DFT results

As₂Br₂ClI₃, freestanding sheet by HSEsol → computed energy band gap 3.08 eV
RuCu₂Al₃ in Fmm2 by PBE (remark: doubtful: it includes the strain energy of another functional's geometry) → ΔEf -0.17 eV/atom
KLaSn₂O₆ in P4/mmm, +1% (110) biaxial strain by PBEsol+SOC → electron effective mass 0.20 m_0
Ta₂NbSi₆ in C222 by rSCAN → DOS within ~0.2 eV of EF 0.312 states/eV per atom
CrVBi2 in P-3m1 by PBE → total magnetic moment per atom 1.25 μB per atom
cubic strontium stannate in Pm3̄m by PET-OMAD-S (machine-learned potential) → volume 13.4 Å³/atom; vs expt.: SrSnO3 (Pnma): volume 13.13 Å³/atom (diffraction)
Ga₂Al₂PSb₃ in P4̄m2 by PBE → volume 27.8 Å³/atom
AlTaO4 in I41/a by LDA (remark: doubtful: it includes the strain energy of another functional's geometry) → relative energy vs. the P4̄m2 polymorph -151.4 meV atom⁻¹
Ag₂PbSnSe₄ in I4̄ by PET-OMat-S (machine-learned potential) (remark: without LO-TO splitting) → ω_max(Γ) 200 cm⁻¹
SnZnSi2O6 in C2/c by LDA (remark: doubtful: it includes the strain energy of another functional's geometry) → ΔEf -2.41 eV/atom
MnZnSe2 in P-6m2 by LDA (remark: doubtful) → DOS within ~0.2 eV of EF 0.385 states/eV per atom, spin polarization near the Fermi level -7.01 %
PbSi₇C₈ in P3m1 by PBE → volume 11.4 Å³/atom